Q: What does DFT (PBEsol) give for a substitutional zinc impurity at the nickel site (14-fold site) in trinickel boride (Ni3B) (space group Cmcm, no. 63) (1 out of 18)?
A: The substitution energy E_sub is 0.18 eV.

Task: estimate the DFT (PBEsol) result for NaLi2TeF (space group P4/mmm, no. 123).
Answer: D_calc 3.644 g cm⁻³, mean nearest-neighbor separation 2.357 Å, mean nearest-neighbour (NN) distance of sodium for a coordination number of 2 2.230 Å and mean nearest-neighbour (NN) distance of lithium for a coordination number of 2 2.165 Å

Q: What does HSE06 hybrid DFT give for Ga6P5Sb (space group Cm, no. 8)?
A: The calculated lowest direct band-gap energy E_dir is 1.429 eV.

Task: estimate the r2SCAN meta-GGA result for a (100) film of Sc3PdO (about 9 Å thick (on the ordered crystal's own axes)).
Answer: calculated band gap 0.00 eV

Task: estimate the SevenNet-l3i5 (machine-learned potential) result for the Mg-Ga-Sn compound Mg4GaSn (space group P4/mmm, no. 123).
Answer: atomic volume 24.6 Å^3/atom

Task: estimate the r2SCAN meta-GGA result for the (110) face of Mg-Ta-Ni compound MgTaNi2 (space group P4/mmm, no. 123) (d_slab = 8.7 Å).
Answer: electronic density of states near the Fermi level (within about 0.2 eV) 0.530 states/eV per atom

Task: estimate the HSEsol result for the (101) face of Ti-In-Al compound Ti5In4Al (space group P4/mmm, no. 123) (d_slab = 8.7 Å).
Answer: electronic density of states near the Fermi level (within about 0.2 eV) 0.495 states/eV per atom

Q: What does DFT-LDA give for Cr2Ag2SbS6 (space group C2/m, no. 12)?
A: The calculated band gap is 0.26 eV.

Task: estimate the r2SCAN meta-GGA result for barium arsenide (Ba5As2) (space group C2/c, no. 15).
Answer: atomic volume 42.9 Å^3/atom

Q: What does HSE06 hybrid DFT give for the (001) face of tetratantalum hafnium pentacarbide (HfTa4C5) (space group I4/m, no. 87) (d_slab = 6.7 Å)?
A: The calculated band gap is 0.00 eV.

Task: estimate the r2SCAN meta-GGA result for a neutral hydrogen self-interstitial in barium nitride hydride (Ba2NH) (space group R3m, no. 160) (28-atom simulation cell, with respect to the elemental phases).
Answer: formation energy E_f 0.11 eV

Task: estimate the DFT (PBEsol) result for the (110) surface of IrNiCu4 (space group P4/mmm) (9.2 Å film).
Answer: work function Φ 5.11 eV

Task: estimate the DFT (PBEsol) result for Ga2Al2NP3 (space group Cm, no. 8).
Answer: calculated lowest direct band-gap energy E_dir 0.392 eV

Q: What does GAM give for the (100) surface of Sc2Mn2Ga2C (space group C2/m) (13.0 Å film) (remark: doubtful)?
A: The work function Φ is 3.84 eV.

Q: What does HSE12 give for a neutral aluminum-on-scandium antisite in Sc-Pt-Al compound ScPt6Al (space group P4/mmm, no. 123) (periodic cell with 32 atoms)?
A: The electronic density of states near the Fermi level (within about 0.4 eV) is 0.432 states/eV per atom.

Task: estimate the HSE06 hybrid DFT result for thallium cadmium zirconium fluoride (TlCdZrF7) (space group Cmcm, no. 63).
Answer: a 6.861 Å, b 11.24 Å and lattice parameter c 8.549 Å
As measured, it has a = 6.784 Å (single crystal, single-crystal X-ray diffraction, on the paper's own axes).

Q: What does LDA+SOC give for the (100) surface of Hf4Fe (space group I4/m) (7.7 Å film) (remark: doubtful: it includes the strain energy of another functional's geometry)?
A: The surface energy is 2.11 J m-2.

Q: What does r²SCAN+D3(BJ) give for a substitutional tellurium impurity at the iodine site in copper iodide (CuI) (space group P-3m1, no. 164) (1 out of 18)?
A: The total magnetic moment per cell is 1 μ_B and the maximum spin magnetic moment on a single atom is 0.152 μ_B.

Q: What does r2SCAN meta-GGA give for calcium palladium aluminum germanide (Ca3PdAl3Ge2) (space group P-62m, no. 189)?
A: The elastic stiffness constant C33 is 137.9 GPa, the elastic stiffness constant C44 is 68.09 GPa, the νH is 0.209, the aggregate compressional wave velocity VP is 5.833 km s⁻¹, the aggregate shear-wave velocity VS is 3.536 km s⁻¹ and the elastic-constant Debye temperature TD is 425.8 K.

Task: estimate the r2SCAN meta-GGA result for the (11-20) face of La-Ir-Al compound LaIrAl2 (space group R3m, no. 160) (d_slab = 4.4 Å).
Answer: work function Φ 2.91 eV

Q: What does rev-vdW-DF2 give for a substitutional iridium impurity at the silicon site in linzhiite (iron disilicide) (1 out of 16)?
A: The electronic density of states near the Fermi level (within about 0.4 eV) is 0.402 states/eV per atom.

Task: estimate the HSE06 hybrid DFT result for rubidium silver bismuth chloride (Rb2AgBiCl6) (space group I4/m, no. 87).
Answer: calculated maximum bandgap in the neighbourhood of the Fermi energy 3.190 eV and calculated gap between the highest occupied and lowest unoccupied levels 3.190 eV

Task: estimate the PET-MAD-S 1.6 (machine-learned potential) result for calcium magnesium selenide (CaMg5Se6) (space group P31m, no. 157).
Answer: elastic-constant Debye temperature TD 222.3 K

Q: What does DFT-LDA give for a neutral vacant copper site in Cu3SbSe4 (space group P-43m, no. 215) (32-atom simulation cell, with respect to the elemental phases) (remark: doubtful: it includes the strain energy of another functional's geometry)?
A: The formation energy E_f is 0.94 eV.

Task: estimate the PET-OMAD-S (machine-learned potential) result for the (010) face of zirconium aluminum silicide (Zr2AlSi2) (space group C2/c, no. 15) (d_slab = 7.8 Å).
Answer: surface energy 1.74 J m-2

Q: What does r2SCAN meta-GGA give for the (10-10) surface of Y3Ag2Al (space group P-3m1) (4.4 Å film)?
A: The surface energy is 1.16 J m-2.

Task: estimate the DFT (PBEsol) result for Nb3VMo2Si2 (space group Pmm2).
Answer: aggregate compressional wave velocity VP 6.880 km s⁻¹, aggregate shear-wave velocity VS 3.843 km s⁻¹ and elastic-constant Debye temperature TD 516.9 K

Q: What does PET-OMAD-S (machine-learned potential) give for Li3Ag3Au5 (space group Cm)?
A: The bulk modulus B is 100 GPa.

Task: estimate the DFT (PBEsol) result for the (001) face of gold bismuth arsenide (AuBiAs) (space group P2_13, no. 198) (d_slab = 9.8 Å).
Answer: surface energy 0.45 J m-2

Q: What does r2SCAN meta-GGA give for a 2D sheet of cobalt nickel telluride (Co2NiTe6) (space group P-31m, no. 162) (1 layer thick) (remark: doubtful: the k-mesh, or the interpolation on it, may be too coarse)?
A: The electronic density of states near the Fermi level (within about 0.2 eV) is 0.369 states/eV per atom.

Task: estimate the TPSS result for silver aluminum gallium sulfide (Ag3Al2GaS6) (space group P31m, no. 157) (remark: doubtful: this method may have relaxed the cell to another structure than the given one).
Answer: alloy formation enthalpy from the P3m1 parent compounds AgAlS2 and AgGaS2 0.265 meV atom⁻¹

Q: What does DFT (PBEsol) give for a neutral vacant magnesium site (site 3 of 3) in magnesium zinc oxide (Mg2ZnO3) (space group Cmmm, no. 65) (periodic cell with 48 atoms) (remark: doubtful)?
A: The calculated maximum bandgap in the neighbourhood of the Fermi energy is 2.424 eV.